DFT results

PBEsol+DMFT run on TiGe2C3 [P63mc] finished: largest lasting moment of a d shell in the paramagnet = 0.000 μB, largest instantaneous moment of a d shell = 1.453 μB
GGA-PBEsol run on NiAs-type TiAs [P6₃/mmc], at 2 GPa finished: resistivity from phonons at 300 K (in the basal plane) = 49.24 μΩ cm, resistivity from phonons at 300 K (along c) = 24.53 μΩ cm, electron-phonon coupling constant λ = 0.345, electrons' mean free path at 300 K = 3.646 nm
TASK run on TiSn3Se8 [P2/m] finished: density of states within about 0.4 eV of the Fermi level = 0.191 states/eV per atom
HSE run on wurtzite MgTe, +1.5% biaxial strain in the (0001) plane, other dimensions held (remark: without LO-TO splitting) finished: highest zone-center phonon frequency = 254 cm⁻¹
HSE run on Rh₂NiCu₄ [I4/mmm], on the lattice of Rh2NiZn4 finished: net magnetic moment = 0.33 μB per atom
optB88-vdW run on SrCaSb₄ [P-1], +1% biaxial strain in the (001) plane finished: energy relative to the unstrained cell = 1.427 meV/atom, mean in-plane stress, positive in tension = 0.731 GPa
r²SCAN run on Sr₂CdAs₂ [Cmc2₁] finished: volume = 29.0 Å³ per atom [observed: volume 28.52 Å³/atom (150 K, diffraction)]
PET-MAD-S 1.6 (machine-learned potential) run on Mo2Si [I4/mmm] finished: formation energy = -0.20 eV per atom
OFR2 run on Sr₂ZrAlO₆ [Fm-3m] finished: volume = 12.4 Å³ per atom
GGA-PBEsol run on K₆O₂S [P-31m], at 3 GPa (remark: without LO-TO splitting) finished: highest zone-center phonon frequency = 339 cm⁻¹
HSE run on HfNbPd [P4/nmm] finished: calculated band gap = 0.00 eV
HSE run on Si₂S₃O [C2], +3% biaxial strain in the (010) plane (remark: without LO-TO splitting) finished: highest zone-center phonon frequency = 958 cm⁻¹
WC run on Y₂PtAu [P4/mmm] finished: volume = 21.5 Å³ per atom
GGA-PBEsol run on Mg₃CdO₄ [Pmm2] finished: hole mass (harmonic mean over directions) = 0.988 m_e, shear modulus (Hill average) = 46.08 GPa, Young's modulus (Hill average) = 123.3 GPa, Poisson's ratio (Hill average) = 0.338, longitudinal speed of sound in a polycrystal = 6.681 km/s
GGA-PBEsol run on LaAsO₄ [I4₁/amd] finished: mean lattice thermal conductivity at 300 K = 8.337 W/(m K), lattice thermal conductivity across the c axis at 300 K = 7.369 W/(m K), lattice thermal conductivity along the c axis at 300 K = 10.27 W/(m K), mean lattice thermal conductivity at 300 K with a single isotope of each element = 8.344 W/(m K)
mTASK run on Mg₂GeSiP₄ [I-4] finished: hole mass (harmonic mean over directions) = 0.413 m_e
r2SCAN+SOC run on Zn2SnSiAs4 [I-42m], at 1 GPa finished: calculated smallest direct gap = 0.373 eV
r2SCAN+rVV10 run on RbMnSe₂ [I-4m2] finished: volume = 27.7 Å³ per atom
GGA-PBEsol run on MnAlF5 [Immm], +1.6% biaxial strain in the (100) plane finished: net magnetic moment = 0.71 μB per atom
HSE run on TaCoIr₂ [I-4m2] (remark: without LO-TO splitting) finished: highest zone-center phonon frequency = 204 cm⁻¹
TM run on MnNi7 [Fm-3m] finished: net magnetic moment = 0.98 μB per atom
r²SCAN run on CaCu₄P₂ [R-3m] (remark: without LO-TO splitting) finished: highest zone-center phonon frequency = 289 cm⁻¹
r²SCAN run on Sr₂ZnCuAs₂ [P-6m2] finished: volume = 23.2 Å³ per atom
N12 run on antiperovskite Sr₃SnO, +1.2% biaxial strain in the (001) plane finished: energy relative to the unstrained cell = 2.024 meV/atom, mean in-plane stress, positive in tension = 1.154 GPa